Calculated properties

Ga4N3P [I-42m]
functional: r2SCAN meta-GGA
lattice parameter along the a axis: 4.764 angstrom
unit-cell parameter c: 9.401 angstrom

RbCu2Br3 [Cmcm], S substituting for Br (4-fold site), 1 in 12
functional: HSE06 hybrid DFT
lattice parameter along the a axis: 9.860 angstrom
b lattice parameter: 12.88 angstrom
unit-cell parameter c: 5.561 angstrom
mean distance between the dopant and its 4 nearest neighbours: 2.255 angstrom
relative variation of the volume per atom: -1.953 %

cubic barium zirconate [Pm-3m, no. 221], Ir_Zr center, 1 in 8
functional: r2SCAN meta-GGA
lattice parameter along the a axis: 4.181 angstrom
mean distance between the dopant and its 6 nearest neighbours: 2.044 angstrom
relative variation of the volume per atom: -1.719 %

stannite CuZn2InS4 [I-42m, no. 121]
functional: r2SCAN meta-GGA
lattice parameter along the a axis: 5.455 angstrom
unit-cell parameter c: 10.95 angstrom

4H-SiC [P63mc], S substituting for C (site 1 of 2), 1 in 16
functional: r2SCAN meta-GGA
lattice parameter along the a axis: 3.109 angstrom
unit-cell parameter c: 10.22 angstrom
mean distance between the dopant and its 4 nearest neighbours: 2.281 angstrom
relative variation of the volume per atom: 3.573 %

monoclinic LaVO4 (lanthanum vanadate) [P21/c, no. 14]
functional: HSE06 hybrid DFT
lattice parameter along the a axis: 6.710 angstrom
b lattice parameter: 7.282 angstrom
unit-cell parameter c: 8.393 angstrom
∠(a, c) of the conventional cell: 125.6 degrees
experiment: b = 7.281, c = 6.722 Å (monoclinic (monazite type), powder, P21/n setting, XRD reference data, on the paper's own axes)

monoclinic Ni6Sn7Bi [Pm, no. 6], Pb_Sn center (site 5 of 7), 1 in 14
functional: r2SCAN meta-GGA
lattice parameter along the a axis: 5.244 angstrom
b lattice parameter: 4.089 angstrom
unit-cell parameter c: 12.12 angstrom
mean distance between the dopant and its 5 nearest neighbours: 2.733 angstrom
relative variation of the volume per atom: 0.816 %

cubic Sr2PdAg [Fm-3m, no. 225]
functional: r2SCAN meta-GGA
lattice parameter along the a axis: 7.591 angstrom
mass density: 5.915 g/cm^3
avg. NN distance rNN: 3.287 angstrom
minimum nearest-neighbour distance: 3.287 angstrom

orthorhombic Sr2SiS4 [Ama2, no. 40]
functional: HSE06 hybrid DFT
lattice parameter along the a axis: 9.793 angstrom
b lattice parameter: 10.23 angstrom
unit-cell parameter c: 7.111 angstrom

Li35CoO36 [R-3m]
functional: HSE06 hybrid DFT
lattice parameter along the a axis: 9.365 angstrom
unit-cell parameter c: 22.89 angstrom

Sc3CoCu2 [Cmmm], W substituting for Sc (8-fold site), 8.33% W
functional: DFT (PBEsol)
lattice parameter along the a axis: 4.478 angstrom
b lattice parameter: 13.35 angstrom
unit-cell parameter c: 3.157 angstrom
mean distance between the dopant and its 8 nearest neighbours: 2.534 angstrom
relative variation of the volume per atom: -0.803 %

monoclinic Ga5AlSb6 [Pm, no. 6]
functional: r2SCAN meta-GGA
lattice parameter along the a axis: 7.516 angstrom
b lattice parameter: 4.346 angstrom
unit-cell parameter c: 10.62 angstrom

D022 vanadium trialuminide, W_Al center (site 2 of 2), 16.7% W
functional: r2SCAN meta-GGA
lattice parameter along the a axis: 3.828 angstrom
unit-cell parameter c: 8.015 angstrom
mean distance between the dopant and its 12 nearest neighbours: 2.745 angstrom
relative variation of the volume per atom: 1.673 %

monoclinic SrPS3 [P21/c, no. 14], Sb_S center (site 1 of 3), 1 in 24
functional: HSE06 hybrid DFT
lattice parameter along the a axis: 6.870 angstrom
b lattice parameter: 7.749 angstrom
unit-cell parameter c: 11.53 angstrom
average distance from the dopant site to its nearest neighbor: 2.471 angstrom
relative variation of the volume per atom: 2.549 %

Y2RuCo [P4/mmm]
functional: r2SCAN meta-GGA
remark: doubtful: the cells may be in different spin or electronic states, so their differences needn't come from the stated change
lattice parameter along the a axis: 4.755 angstrom
unit-cell parameter c: 3.367 angstrom

rhombohedral PdPbF6 [R-3m, no. 166], Cr_Pd center, 1 in 4
functional: r2SCAN meta-GGA
lattice parameter along the a axis: 7.258 angstrom
unit-cell parameter c: 6.963 angstrom
mean distance between the dopant and its 6 nearest neighbours: 1.827 angstrom
relative variation of the volume per atom: -1.080 %

Pd3AgS4 [P42/m], N substituting for S, 1 in 16
functional: r2SCAN meta-GGA
lattice parameter along the a axis: 6.605 angstrom
unit-cell parameter c: 6.550 angstrom
mean distance between the dopant and its 4 nearest neighbours: 2.110 angstrom
relative variation of the volume per atom: -2.468 %

CaMnCl4, free-standing 2D crystal
functional: r2SCAN meta-GGA
lattice parameter along the a axis: 3.882 angstrom
b lattice parameter: 6.736 angstrom
vertical distance between the top and bottom atoms: 2.835 angstrom

orthorhombic Au2BrI [Cmme, no. 67]
functional: r2SCAN+D3(BJ)
lattice parameter along the a axis: 5.947 angstrom
b lattice parameter: 6.075 angstrom
unit-cell parameter c: 13.27 angstrom

hexagonal ZrWN2 [P-6m2, no. 187], O_N center (next to 2 W and 3 Zr), 1 in 16
functional: r2SCAN meta-GGA
lattice parameter along the a axis: 3.654 angstrom
unit-cell parameter c: 4.421 angstrom
mean distance between the dopant and its 5 nearest neighbours: 2.208 angstrom
relative variation of the volume per atom: 0.193 %

rhombohedral Sc2Ga2AlN5 [R3m, no. 160], Ti_Sc center (site 2 of 2), 1 in 8
functional: r2SCAN meta-GGA
lattice parameter along the a axis: 3.044 angstrom
unit-cell parameter c: 36.88 angstrom
mean distance between the dopant and its 6 nearest neighbours: 2.138 angstrom
relative variation of the volume per atom: -0.911 %

tetragonal BaSc2Pt2 [I4/mmm, no. 139]
functional: r2SCAN meta-GGA
lattice parameter along the a axis: 4.542 angstrom
unit-cell parameter c: 11.84 angstrom

Ca2Ta2O7 [C2/m], Zr substituting for Ta, 1 in 6
functional: HSE06 hybrid DFT
lattice parameter along the a axis: 6.733 angstrom
b lattice parameter: 9.741 angstrom
unit-cell parameter c: 5.570 angstrom
mean distance between the dopant and its 4 nearest neighbours: 1.981 angstrom
relative variation of the volume per atom: 1.363 %

alpha-molybdenum trioxide, Pd_Mo center, 12.5% Pd
functional: r2SCAN+rVV10
lattice parameter along the a axis: 13.75 angstrom
b lattice parameter: 3.692 angstrom
unit-cell parameter c: 3.886 angstrom
mean distance between the dopant and its 4 nearest neighbours: 1.935 angstrom
relative variation of the volume per atom: -0.229 %